r2SCAN+D4 gives trigonal SrLa2 intermetallic [#164] a volume of 43 Å³/atom. hybrid DFT (HSE06) predicts that monoclinic BiLaO2Se [#11] has a volume of 21 Å³/atom. DFT-PBEsol gives rhombohedral CsRb2Ag3As2 (cesium rubidium silver arsenide) [#166] a volume of 30 Å³/atom. MACE-MPA-0 (machine-learned potential) predicts that orthorhombic Ca3MgO2S2 [#65] has a volume of 18 Å³/atom. HSE06+D3 gives orthorhombic vanadyl difluoride (VOF2) [#44] a volume of 12 Å³/atom. DFT (r2SCAN) predicts that orthorhombic V3Ir5 intermetallic [#38] has a volume of 14 Å³/atom. DFT (r2SCAN) gives Zr3Rh2PdAl3 [P-62m] a volume of 17 Å³/atom. DFT (r2SCAN) predicts that orthorhombic calcium tin oxide (CaSnO3) [#63] has a volume of 12 Å³/atom. Measurements on CaSnO3 (Pm-3m) find a volume of 10.97 Å³/atom (diffraction). PET-OMat-S (machine-learned potential) predicts that Ti4VGe3 [I4/mcm] has a volume of 16 Å³/atom. DFT-PBEsol predicts that orthorhombic LaPd3Ge (lanthanum palladium germanide) [#74] has a volume of 19 Å³/atom. OFR2 gives cubic YbPt3 intermetallic [#221] a volume of 16 Å³/atom. Experimentally, it has a volume of 16.48 Å³/atom (diffraction). DFT (r2SCAN) predicts that Co2Ni3Ru3Ge2Si6 [P1] has a volume of 12 Å³/atom. DFT (r2SCAN) gives orthorhombic HfMoN6Nb3Zr [#38] a volume of 11 Å³/atom. rev-vdW-DF2 predicts that tetragonal BaCuSe2 (barium copper selenide) [#129] has a volume of 26 Å³/atom. DFT (r2SCAN) gives monoclinic BiLa3NP [#11] a volume of 31 Å³/atom. HSEsol gives tetragonal YGaAl2 intermetallic [#123] a volume of 19 Å³/atom. hybrid DFT (HSE06) gives K2SrZn2Se2S2 [Cm] a volume of 28 Å³/atom. DFT (r2SCAN) predicts that tetragonal Sc2Pd2Pb intermetallic [#127] has a volume of 20 Å³/atom. DFT-PBEsol gives tetragonal InGa2Te4 (indium gallium telluride) [#121] a volume of 32 Å³/atom. DFT (r2SCAN) gives orthorhombic V6Co5Ir intermetallic [#71] a volume of 12 Å³/atom. DFT-PBEsol predicts that monoclinic AsLaP [#14] has a volume of 23 Å³/atom. DFT-PBEsol predicts that cubic V2MoFe intermetallic [#225] has a volume of 13 Å³/atom. PET-MAD-S 1.6 (machine-learned potential) predicts that cubic Fr2NbBr6 (francium niobium bromide) [#225] has a volume of 36 Å³/atom. PET-MAD-S 1.6 (machine-learned potential) gives tetragonal Fr2NaLiTe2 (francium sodium lithium telluride) [#115] a volume of 39 Å³/atom. DFT (r2SCAN) predicts that triclinic Ag3K4LiS8Ti2 [#1] has a volume of 25 Å³/atom. DFT-PBEsol predicts that monoclinic AgAl2Cu3Ga2Te8 [#5] has a volume of 28 Å³/atom. DFT-PBEsol predicts that L12 Pt3Ti has a volume of 15 Å³/atom. As measured, it has a volume of 14.80 Å³/atom (diffraction). DFT-PBEsol gives orthorhombic Cd3S2Se [#43] a volume of 26 Å³/atom. DFT-PBEsol predicts that orthorhombic CsZnTlF4 (cesium zinc thallium fluoride) [#42] has a volume of 18 Å³/atom. DFT-PBEsol predicts that Ti4WCo3 [P4/mmm] has a volume of 13 Å³/atom. DFT (r2SCAN) gives tetragonal Al2Se4Te [#87] a volume of 27 Å³/atom. DFT-PBEsol predicts that orthorhombic strontium zinc oxide (SrZnO2) [#62] has a volume of 14 Å³/atom. In the lab, SrZnO2 (Pnma) shows a volume of 13.90 Å³/atom (diffraction).